Simulation summary

crystal & space group & expt. & method & electronic permittivity \\
\hline
Ruddlesden-Popper Sr₂TiO₄ & I4/mmm & electronic permittivity 4.5 (powder, infrared reflectivity fit) & HSE06+D3 & 4.23 \\